DFT results

formula; symmetry; system; theory; remark; result; experiment
SnO2; No. 182; -; HSE06@PBE; -; theoretical electronic band gap 3.57 eV; SnO2 (P42/mnm): band gap = 3.5 eV (approximate)
Ga2PAs; P3m1; -; PBE; -; average electron effective mass 0.06 m0; -
Y2PdInGe4; P4/mmm; -; LAK; doubtful: it includes the strain energy of another functional's geometry; ΔHf -0.35 eV/atom; -
TlBiS2; No. 166; +0.75% biaxial strain in the (0001) plane; PET-OMat-S (machine-learned potential); -; "strain energy 0.566 meV per atom; average in-plane stress (tensile positive) 0.449 GPa"; -
HfNbCrN3; No. 156; -; SevenNet-l3i5 (machine-learned potential); -; ΔHf -1.00 eV/atom; -
Bi3SbTe6; -; sheet, +2% uniaxial strain along a shortest lattice vector; PBEsol; -; conduction band minimum below the vacuum level 4.56 eV; -
PbSnO2; No. 129; -; vdW-DF-C09; -; cell volume per atom 19.0 Å³/atom; -
ordered Mg0.25Cd0.25Zn0.5O; No. 44; -; revPBE; doubtful: the cells may differ in a second way, such as a distortion that only some of them made, so their differences needn't come from the stated change; theoretical electronic band gap 0.52 eV; -
ordered Ga0.6Al0.4Sb0.8As0.2; No. 160; -; HSE06; -; theoretical electronic band gap 0.00 eV; -
Mg3Cd5; P3m1; -1.5% uniaxial strain along [1-100]; PBE; -; electronic DOS in a window of about ±0.2 eV centered on the Fermi energy 0.341 states/eV per atom; -
ordered CoGe0.625Si0.375; No. 146; -; RPBE; -; electronic DOS in a window of about ±0.4 eV centered on the Fermi energy 0.472 states/eV per atom; -
ordered ZnS0.5Se0.5; No. 8; -; PBE; -; theoretical electronic band gap 1.51 eV; -
β-brass (ZnCu); No. 221; -; PBEsol; -; "mass density 8.657 g/cm^3; mean NN distance 2.523 Å; unit cell dimension a 2.913 Å; ⟨dNN⟩ (Zn site, 8-fold coordination) 2.523 Å"; density = 8.32 g/cm³ (zhanghengite, calculated from X-ray cell), a = 2.94 Å (β-brass, CsCl type, 298 K)
ordered W0.2Mo0.8As0.8P0.2; No. 8; +1.6% biaxial strain in the (001) plane; PET-MAD-S 1.6 (machine-learned potential); -; cell volume per atom 16.2 Å³/atom; -
half-Heusler TiPtGe; No. 216; -; GLLB-SC; -; theoretical Eg (direct) 2.317 eV; -
ordered Ta0.5Nb0.5As0.5P0.5; No. 7; +0.8% biaxial strain in the (010) plane; PBE; -; cell volume per atom 17.0 Å³/atom; -
CdSb; No. 47; -; PW91; -; theoretical electronic band gap 0.00 eV; CdSb (Pbca): band gap = 0.45 eV (300 K, quoted from Ermanis and Miller)
ordered Hf0.75Zr0.25Se2; No. 111; -; HSE06; -; theoretical electronic band gap 1.15 eV; -
Ga3Al2NSb4; No. 44; -; PET-OMAD-S (machine-learned potential); -; ΔHf -0.03 eV/atom; -
SnSi5Ge6; No. 5; +3% uniaxial strain along [010]; HSE06@PBE; doubtful: the step to a band edge, which was taken from another method's bands, may not hold here; theoretical Eg (direct) 0.895 eV; -
BaTi2HfO6; No. 121; -; PBEsol; -; "electronic DOS in a window of about ±0.2 eV centered on the Fermi energy 0.453 states/eV per atom; spin polarization near the Fermi level 70.99 %; largest local magnetic moment (spin contribution) 0.539 μ_B"; -
tetragonal LiInO2; -; +2% uniaxial strain along [001], other dimensions held; LDA (VWN); -; theoretical Eg (direct) 2.459 eV; -
TaSiC2; No. 156; -; PET-OMat-S (machine-learned potential); -; cell volume per atom 12.4 Å³/atom; -
AlB3N3P; No. 8; -0.5% uniaxial strain along [001]; PBE+D3(BJ); -; electronic DOS in a window of about ±0.4 eV centered on the Fermi energy 0.113 states/eV per atom; -
LaAlSi2O7; C2; -; PBEsol; doubtful; directional harmonic mean hole mass ⟨1/mh*⟩⁻¹ 1.630 m0; -
Ta2Se5; No. 12; -; SevenNet-0 (machine-learned potential); doubtful: it relaxed to a cell whose proportions differ from the given one's by over 8%; ΔHf -0.50 eV/atom; -
CsScI4; Cmmm; -; PET-MAD-S 1.6 (machine-learned potential); without LO-TO splitting; ω_max(Γ) 240 cm^-1; -
ordered InGa0.5Al0.5O3; No. 8; -; HSEsol; -; theoretical electronic band gap 3.36 eV; -
PbWO5; No. 38; -; LDA; doubtful: it includes the strain energy of another functional's geometry; ΔHf -1.76 eV/atom; -
CuBiOTe; No. 129; -0.5% biaxial strain in the (001) plane; PET-OMat-S (machine-learned potential); -; cell volume per atom 19.9 Å³/atom; -
Sn2AsF; No. 31; at 0.5 GPa; LDA; -; cell volume per atom 23.2 Å³/atom; -
ordered Ge0.5Si2.5N4; No. 6; -0.8% uniaxial strain along [100]; CHGNet 0.3.0 (machine-learned potential); -; "strain energy 0.446 meV per atom; uniaxial stress (tension positive) -1.594 GPa"; -